compound & symmetry & case & functional & remark & result & measured \\
\hline
TiW & R-3m & - & vdW-DF2 & - & DOS within ~0.2 eV of EF 1.510 states/eV per atom; avg. Fermi velocity vF 3.805 10⁵ m/s & - \\
Ta₂Ti₂Si₃Ge & No. 6 & - & DFT-PBE & - & DOS within ~0.2 eV of EF 0.438 states/eV per atom & - \\
Cd₃SeTe₂ & No. 164 & under 1 GPa pressure & DFT-r2SCAN & - & DOS within ~0.2 eV of EF 0.244 states/eV per atom & - \\
TiHfCN & No. 123 & -1% isotropic strain within the (001) plane & DFT-PBEsol & - & DOS within ~0.2 eV of EF 0.273 states/eV per atom; avg. Fermi velocity vF 7.060 10⁵ m/s; energy difference ΔE with respect to the unstrained lattice 4.995 meV/atom; average in-plane normal stress (+ tensile, − compressive) -7.538 GPa & - \\
TaW2N3 & R32 & +1% biaxial strain in the (0001) plane & DFT (LDA) & - & DOS within ~0.2 eV of EF 0.470 states/eV per atom & - \\
NaMoO₂ & No. 166 & +2.4% isotropic strain within the (0001) plane & DFT-PBEsol & - & DOS within ~0.2 eV of EF 0.303 states/eV per atom; avg. Fermi velocity vF 5.996 10⁵ m/s; energy difference ΔE with respect to the unstrained lattice 12.52 meV/atom; average in-plane normal stress (+ tensile, − compressive) 8.053 GPa & - \\
HfNiSi₂ & No. 123 & - & revPBE & - & DOS within ~0.2 eV of EF 0.476 states/eV per atom; avg. Fermi velocity vF 4.991 10⁵ m/s & - \\
TiFeAs & No. 189 & - & DFT-r2SCAN & - & DOS within ~0.2 eV of EF 0.476 states/eV per atom; spin polarization near the Fermi level 13.21 %; maximum atom-resolved spin moment 1.906 μB & - \\
InNbS₄ & No. 187 & +1% axial strain in the [112̄0] direction & PBE+D3(BJ) & - & DOS within ~0.2 eV of EF 0.993 states/eV per atom; energy difference ΔE with respect to the unstrained lattice 0.429 meV/atom; applied uniaxial stress (σ > 0 for tension) 0.663 GPa & - \\
TiPbCSn & No. 25 & - & DFT-PBE & - & DOS within ~0.2 eV of EF 0.584 states/eV per atom; spin polarization near the Fermi level -14.90 %; maximum atom-resolved spin moment 0.886 μB & - \\
niccolite (NiAs) & - & - & DFT-PBE & - & DOS within ~0.2 eV of EF 0.553 states/eV per atom; avg. Fermi velocity vF 5.819 10⁵ m/s & - \\
Mn6AgZnN2 & P4/mmm & +2.4% uniaxial strain along [100] & DFT-PBEsol & - & DOS within ~0.2 eV of EF 0.839 states/eV per atom; spin polarization near the Fermi level -11.69 %; maximum atom-resolved spin moment 3.155 μB; energy difference ΔE with respect to the unstrained lattice 4.705 meV/atom; applied uniaxial stress (σ > 0 for tension) 5.630 GPa & - \\
Bi₂O₃ & No. 132 & - & DFT-PBEsol & - & DOS within ~0.2 eV of EF 0.064 states/eV per atom & - \\
CoNi₂Cu₂ & No. 160 & -0.5% isotropic strain within the (0001) plane & DFT-PBEsol & - & DOS within ~0.2 eV of EF 0.951 states/eV per atom; spin polarization near the Fermi level -52.20 %; maximum atom-resolved spin moment 1.574 μB; energy difference ΔE with respect to the unstrained lattice 0.740 meV/atom; average in-plane normal stress (+ tensile, − compressive) -2.171 GPa & - \\
Sr₂ZrRuO₆ & No. 87 & ε = +2% along [001], all other strain components zero & DFT-PBE & - & DOS within ~0.2 eV of EF 0.281 states/eV per atom; spin polarization near the Fermi level -99.16 %; maximum atom-resolved spin moment 1.411 μB; energy difference ΔE with respect to the unstrained lattice 4.895 meV/atom; applied uniaxial stress (σ > 0 for tension) 5.924 GPa & - \\
TaNb₃As₂P₂ & No. 8 & biaxially strained by +2% in the (001) plane, cell otherwise fixed & DFT-r2SCAN & doubtful & DOS within ~0.2 eV of EF 0.156 states/eV per atom & - \\
AuIn₄ & No. 68 & -2% isotropic strain within the (010) plane & DFT (LDA) & - & DOS within ~0.2 eV of EF 0.413 states/eV per atom & - \\
CoIrPAs & No. 25 & - & DFT-PBEsol & - & DOS within ~0.2 eV of EF 0.593 states/eV per atom & - \\
MnFe₂Ni₃ & No. 123 & - & DFT-PBEsol & - & DOS within ~0.2 eV of EF 1.047 states/eV per atom; spin polarization near the Fermi level 7.75 %; maximum atom-resolved spin moment 2.338 μB & - \\
Zr2MoN3 & P-3m1 & -2.4% uniaxial strain along [0001], other dimensions held & DFT-PBE & - & DOS within ~0.2 eV of EF 0.500 states/eV per atom & - \\
Nb₂MoWS₈ & - & ultrathin sheet, in-plane εxx = εyy = +0.5% & DFT-PBE & - & DOS within ~0.2 eV of EF 0.348 states/eV per atom; energy difference ΔE with respect to the unstrained lattice 0.756 meV/atom; mean in-plane stress (σxx + σyy)/2 (negative in compression) 0.734 N/m & - \\
NaAlPb & No. 129 & - & DFT-PBEsol & doubtful & DOS within ~0.2 eV of EF 0.203 states/eV per atom & - \\
δ′-NbN & - & biaxially strained by +3% in the (0001) plane, cell otherwise fixed & PBEsol+SOC & - & DOS within ~0.2 eV of EF 0.246 states/eV per atom; avg. Fermi velocity vF 4.357 10⁵ m/s & - \\
Ta₂C & No. 162 & - & WC & - & DOS within ~0.2 eV of EF 0.370 states/eV per atom & - \\
AgAu2 & Immm & -1.5% biaxial strain in the (001) plane & DFT (LDA) & - & DOS within ~0.2 eV of EF 0.253 states/eV per atom; avg. Fermi velocity vF 12.68 10⁵ m/s; energy difference ΔE with respect to the unstrained lattice 5.085 meV/atom; average in-plane normal stress (+ tensile, − compressive) -3.275 GPa & - \\
NbC & P63mc & on the lattice of NbN & PW91 & - & DOS within ~0.2 eV of EF 0.608 states/eV per atom; avg. Fermi velocity vF 4.260 10⁵ m/s & - \\
AgAuCd₂Bi₂ & No. 160 & - & DFT-r2SCAN & - & DOS within ~0.2 eV of EF 0.326 states/eV per atom & - \\
Co₃Pt₂Cu₃ & No. 99 & - & DFT-PBEsol & - & DOS within ~0.2 eV of EF 0.886 states/eV per atom; spin polarization near the Fermi level -55.78 %; maximum atom-resolved spin moment 1.723 μB & - \\
Li₆CSe & No. 187 & - & DFT (LDA) & - & DOS within ~0.2 eV of EF 0.101 states/eV per atom & - \\
Co₂B & No. 140 & - & DFT-PBE & - & DOS within ~0.2 eV of EF 0.907 states/eV per atom; spin polarization near the Fermi level -50.09 %; maximum atom-resolved spin moment 1.222 μB & ordered moment = 0.76 μB (tetragonal I4/mcm, for Co, magnetization) \\
Nb₂MoN₃ & No. 71 & - & DFT-r2SCAN & - & DOS within ~0.2 eV of EF 0.551 states/eV per atom & - \\
PtIr & No. 166 & - & DFT-PBE & - & DOS within ~0.2 eV of EF 1.404 states/eV per atom; avg. Fermi velocity vF 4.695 10⁵ m/s & - \\